First-principles data

With PBEsol, we obtain for BaLiSi (P6₃/mmc) a volume of 27.4 Å³ per atom. Calculations on YAuOSe (Cmme) with PBEsol yield a volume of 18.2 Å³ per atom. With PBEsol, we obtain for TiMoGe (Pnma) a volume of 15.4 Å³ per atom. Calculations on In₅GaP₃Sb₃ (P3m1) (uniaxial strain ε = +2.4% along [0001]) with PET-MAD-S 1.6 (machine-learned potential) yield a volume of 29.5 Å³ per atom. Calculations on Mg₃STe₂ (P3m1) with PET-OMAD-S (machine-learned potential) yield a volume of 29.4 Å³ per atom. With r²SCAN, we obtain for HfSb (R3m) a volume of 24.2 Å³ per atom. With r²SCAN, we obtain for Ag₄In₃SbO₄S₄ (I4mm) a volume of 16.7 Å³ per atom. Experiment gives unstrained ScNi2 (Fd-3m) a volume of 13.84 Å³/atom (diffraction). Calculations on C15 ScNi₂ (uniaxial strain ε = -1% along [001]) with PET-OMAD-S (machine-learned potential) yield a volume of 13.1 Å³ per atom. With PBEsol, we obtain for Cs₂TaCl₄I₂ (I4/mmm) a volume of 33.8 Å³ per atom. Calculations on NaAlTe₂ (P3̄m1) with PBEsol+D3(BJ) yield a volume of 25.4 Å³ per atom. Experimentally, LuSF (R-3m) has a volume of 18.72 Å³/atom (diffraction). With r²SCAN, we obtain for LuSF (P4/nmm) a volume of 15.3 Å³ per atom. Calculations on SrCu₂Se₄ (I4₁/a) with MACE-MPA-0 (machine-learned potential) yield a volume of 25.0 Å³ per atom. In experiments on SrMgF4 (P21), the volume is 13.31 Å³/atom (298 K, diffraction). Calculations on SrMgF4 (Cmcm) with r²SCAN yield a volume of 13.4 Å³ per atom. With EAM (force field), we obtain for Ti5Pb (Cmmm) (+1% biaxial strain in the (001) plane) (remark: doubtful: it relaxed to a cell whose proportions differ from the given one's by over 8%) a volume of 20.9 Å³ per atom. With HSE06, we obtain for Ba₂GeTe₃ (P3̄m1) a volume of 37.6 Å³ per atom. Calculations on RbPbCl3 (I4/mcm) with MACE-MPA-0 (machine-learned potential) yield a volume of 35.5 Å³ per atom.